DFT results

Compound & Symmetry & System & Functional & Remark & Result & experiment \\
\hline
monoclinic NiP$_2$ & - & +1.6% biaxial strain in the (100) plane, other dimensions held & LDA & - & E$_{strained}$ − E$_{unstrained}$ 11.08 meV/atom; direction-averaged in-plane stress σ$_{ip}$ (positive for tension) 7.659 GPa & - \\
ordered Mo$_{0.5}$W$_{0.5}$N & #187 & P-6m2 order with 8% unlike pairs & r²SCAN & - & mean density of states in a window of roughly ±0.4 eV centred on E$_F$ 0.547 states/eV per atom & - \\
YSc$_2$InN$_4$ & #139 & +6.75% shear strain between [110] and [001] & PET-MAD-S 1.6+D3(BJ) (machine-learned potential) & without LO-TO splitting & ω$_{max}$(Γ) 537 1/cm & - \\
zinc-blende GaN & F-43m & +0.8% uniaxial strain along [001] & GFN1-xTB (tight binding) & without LO-TO splitting & ω$_{max}$(Γ) 408 1/cm & unstrained GaN (F-43m): highest zone-centre phonon = 552 cm⁻¹ \\
HfMoN$_2$ & #187 & +1.6% uniaxial strain along [1-100] & GGA-PBE & - & calculated electronic band gap 0.00 eV & - \\
Ge3SiO8 & Cmmm & - & r²SCAN & - & atomic volume 8.9 Å³/atom & - \\
Ga5AlP5Sb & P3m1 & - & r²SCAN & - & formation enthalpy -0.45 eV/atom & - \\
LiOsO3 & R-3c & +1.5% biaxial strain in the (0001) plane, other dimensions held & GGA-PBEsol & - & calculated electronic band gap 0.00 eV & - \\
Nb$_3$W$_4$ & #8 & +1.5% shear strain between [010] and [001] & optB88-vdW & doubtful: the differences between the cells may be largely numerical noise or rounding & mean density of states in a window of roughly ±0.2 eV centred on E$_F$ 0.528 states/eV per atom & - \\
W$_3$Pt & #10 & - & GGA-PBE & - & average nearest-neighbor distance at the 14-coordinate Pt site 2.957 angstrom & - \\
Al$_3$SbP$_2$ & #9 & - & PBE0@PBE & - & calculated electronic band gap 2.49 eV & - \\
TaP & #187 & - & PET-MAD-S 1.6 (machine-learned potential) & - & elastic modulus C$_{44}$ 164.9 GPa & - \\
CoNiGeSi & #6 & - & PET-OMat-S (machine-learned potential) & - & atomic volume 12.7 Å³/atom & - \\
CdCO & #24 & +1% biaxial strain in the (001) plane & GGA-PBEsol & - & calculated electronic band gap 0.00 eV & - \\
IrCuAl$_6$ & #187 & - & PET-OMat-S (machine-learned potential) & without LO-TO splitting & ω$_{max}$(Γ) 378 1/cm & - \\
ordered GaSe$_{0.5}$S$_{0.5}$ & #160 & +1.12% shear strain between [1-100] and [0001] & PBE+D3(BJ) & - & lowest optical phonon frequency at Γ (imaginary shown as negative) 62.24 1/cm & - \\